[r2SCAN+U] Li₂CoSiO₄ (space group Cm): maximum magnetic moment on an individual atom = 2.49 μ_B, saturation magnetization = 0.00 T, E(lowest non-FM order) − E(FM) = -21 meV per magnetic atom
[r²SCAN] Sc₂CdAl (space group Fm3̄m): V/N = 20.6 A^3/atom
[r2SCAN+rVV10] CsTmZnTe3 (space group Cmcm): B_0 = 24 GPa
[r²SCAN] LaAcNi2O6 (space group R32): net spin moment = 0.20 μ_B/atom
[r²SCAN] α-NaAlO₂: shear modulus μ = 107 GPa, E = 260 GPa
[r2SCANh] LuHf₂TaO₈ (space group P1): calculated minimum vertical gap between the valence and conduction bands = 5.33 eV, bandgap calculated with spin–orbit coupling (SOC) = 4.99 eV, density = 10.47 g/cm^3, decomposition energy ΔE_d (compound minus competing phases) = 46 meV/atom
[HSE06] K₂CdNiF₆ (space group Fm3̄m): calculated bandgap energy = 5.29 eV
[r²SCAN] Mg₃Mn₂FeGe₃ (space group Pmmn): maximum magnetic moment on an individual atom = 3.44 μ_B, saturation magnetization = 0.21 T, abs((N_↑ − N_↓)/(N_↑ + N_↓)) at E_F = 23 %, E(lowest non-FM order) − E(FM) = -78 meV per magnetic atom
[a study of an altermagnet's splitting in HSE06 (with r2SCAN+U's k-mesh correction)] HgVO₃ (space group Pnma) (remark: from a coarse k-mesh): average altermagnetic spin splitting (HSE06) = 0.026 eV
[r²SCAN] Rb₂Hg₃Te₄ (space group Ibam): net spin moment = 0.00 μ_B/atom
[PBEsol] U₃NbSb₅ (space group P6₃/mcm): V/N = 23.4 A^3/atom
[HSE06] Li₂AuBr₃ (space group C222): V/N = 28.1 A^3/atom
[r2SCAN+U] NiO(OH) (space group P2₁): density = 4.57 g/cm^3, decomposition energy ΔE_d (compound minus competing phases) = 36 meV/atom, density of states at the Fermi level = 0.03 per eV per atom; vs experiment: NiO(OH) (β): density 4.62 g/cm³ (powder, X-ray diffraction)
[PBEsol] LiSrVO₄ (space group I4̄): V/N = 13.4 A^3/atom
[PBE] FeCrF6 (space group R-3): calculated bandgap energy = 0.64 eV
[PBE] MgFe₆Ge₆ (space group P6/mmm): density = 7.48 g/cm^3, decomposition energy ΔE_d (compound minus competing phases) = -8 meV/atom, E_coh per atom = 4.26 eV atom⁻¹, density of states at the Fermi level = 0.70 per eV per atom; vs experiment: density 7.3 g/cm³
[r2SCAN+U] TlMnO3 (space group P-1): V/N = 11.6 A^3/atom
[r²SCAN] CoMnFe2O6 (space group R3) (remark: the magnetic order is undecided): net spin moment = 0.00 μ_B/atom
[r2SCAN+U] LiCoTiO₄ (space group Imma): V/N = 9.7 A^3/atom
[r²SCAN] Mn3Co5B2 (space group P4/mbm): density = 7.80 g/cm^3, E_coh per atom = 4.76 eV atom⁻¹, density of states at the Fermi level = 0.56 per eV per atom
[r2SCAN+U] Ra₂TiReO₆ (space group P3̄m1): V/N = 14.4 A^3/atom
[PBE] UAs (space group R3̄m): density = 10.80 g/cm^3, decomposition energy ΔE_d (compound minus competing phases) = -62 meV/atom, E_coh per atom = 5.35 eV atom⁻¹, density of states at the Fermi level = 1.34 per eV per atom; vs experiment: UAs (Fm-3m): cohesive energy 1046 kJ/mol (heats of formation); UAs (face-centred cubic, Fm-3m): density 10.77 g/cm³
[r²SCAN] Ba₃Nb₅O₁₀ (space group I4mm): net spin moment = 0.00 μ_B/atom
[HSE06] CsFe(CO₃)₂ (space group R3̄): maximum magnetic moment on an individual atom = 4.10 μ_B, saturation magnetization = 0.00 T, E(lowest non-FM order) − E(FM) = -16 meV per magnetic atom
[r²SCAN] La₃SiBi₂ (space group Cmcm): V/N = 33.9 A^3/atom
[HSE06] HgAl₂Te₄ (space group I4̄): calculated bandgap energy = 1.96 eV
[r²SCAN] LiGaB₂O₅ (space group Pna2₁): density = 3.07 g/cm^3, decomposition energy ΔE_d (compound minus competing phases) = 44 meV/atom, E_coh per atom = 5.86 eV atom⁻¹
[r²SCAN] RbCo₄O₈ (space group P6₃/mmc): formation energy = -1.30 eV atom⁻¹
[r²SCAN] PdGa5 (space group I4/mcm): net spin moment = 0.00 μ_B/atom
[r²SCAN] CsLaZnTe3 (space group Cmcm): V/N = 39.8 A^3/atom; vs experiment: volume 37.97 Å³/atom (153 K, diffraction)
[r²SCAN] Mo₂MnB₃ (space group Cmcm): shear modulus μ = 187 GPa, E = 458 GPa
[r²SCAN] Mn₃ScCr₂O₉ (space group P6₃cm): V/N = 10.3 A^3/atom